First-principles data

carbon dioxide (space group Fd-3m, No. 227)
functional: SevenNet-l3i5 (machine-learned potential)
heat of formation: -0.03 eV atom⁻¹

NbGa3 (space group I4/mmm), at 5 GPa
functional: DFT (PBEsol)
a-axis lattice constant: 3.733 Å
c-axis lattice parameter: 8.570 Å
mass density: 8.398 g cm⁻³
avg. NN distance r_NN: 2.640 Å
minimum first-shell distance around Ga: 2.640 Å
longest center-to-vertex distance in the Ga coordination polyhedron: 2.842 Å
experimental value: NbGa3 (I4/mmm) at ambient pressure: a = 3.793, c = 8.705 Å (293 K, diffraction)

RbZnNiF6 (space group Imma, No. 74)
functional: PBE+U
max. atomic spin moment m_s: 2.300 μ_B

YNbCoPd (space group Amm2), at 6 GPa
functional: DFT-LDA
density of electronic states g(E) within roughly 0.2 eV on either side of the Fermi level: 0.735 states/eV per atom
mean carrier speed at the Fermi energy: 3.154 10⁵ m/s

AlNb3 (space group Fm-3m)
functional: DFT (PBEsol)
volume per atom: 17.1 Å3/atom

rock-salt lead monotelluride, ε_biax = +2.4% in the (111) plane
functional: GFN1-xTB (tight binding)
energy difference ΔE with respect to the unstrained lattice: 7.677 meV per atom
mean in-plane normal stress in the tension-positive convention: 1.663 GPa

InAlNSb (space group Cm, No. 8), ε_biax = +1% in the (010) plane
functional: DFT (PBEsol)
volume per atom: 19.8 Å3/atom

Sn5Ge3O8 (space group Cm, No. 8), external pressure of 0.5 GPa
functional: r2SCAN+rVV10
computed E_gap: 1.62 eV

Ga2Al2PAs3 (space group P-4m2, No. 115), under biaxial strain of +1% in the (001) plane, other dimensions fixed
functional: r2SCAN+D3(BJ)-ATM
electron effective mass: 0.16 mₑ

tungsten diarsenide (space group I4/mmm, No. 139)
functional: vdW-DF-C09
volume per atom: 18.0 Å3/atom

TiMoN2 (space group P-6m2, No. 187), ε_biax = +2% in the (0001) plane
functional: DFT (PBEsol)
a-axis lattice constant: 2.897 Å
c-axis lattice parameter: 5.486 Å
mass density: 7.159 g cm⁻³
avg. NN distance r_NN: 2.156 Å
minimum first-shell distance around Mo: 2.148 Å
longest center-to-vertex distance in the Mo coordination polyhedron: 2.148 Å

WC-type molybdenum monophosphide, -3% axial strain in the [11-20] direction
functional: DFT (PBEsol)
c-axis lattice parameter: 3.193 Å
mass density: 7.575 g cm⁻³
avg. NN distance r_NN: 2.425 Å
minimum first-shell distance around P: 2.425 Å
longest center-to-vertex distance in the P coordination polyhedron: 2.441 Å
average strain perpendicular to the loading direction: 0.752 %
experimental value: unstrained MoP (P-6m2): density = 7.2 g/cm³ (X-ray); unstrained MoP (WC type, P-6m2): a = 3.23, c = 3.2 Å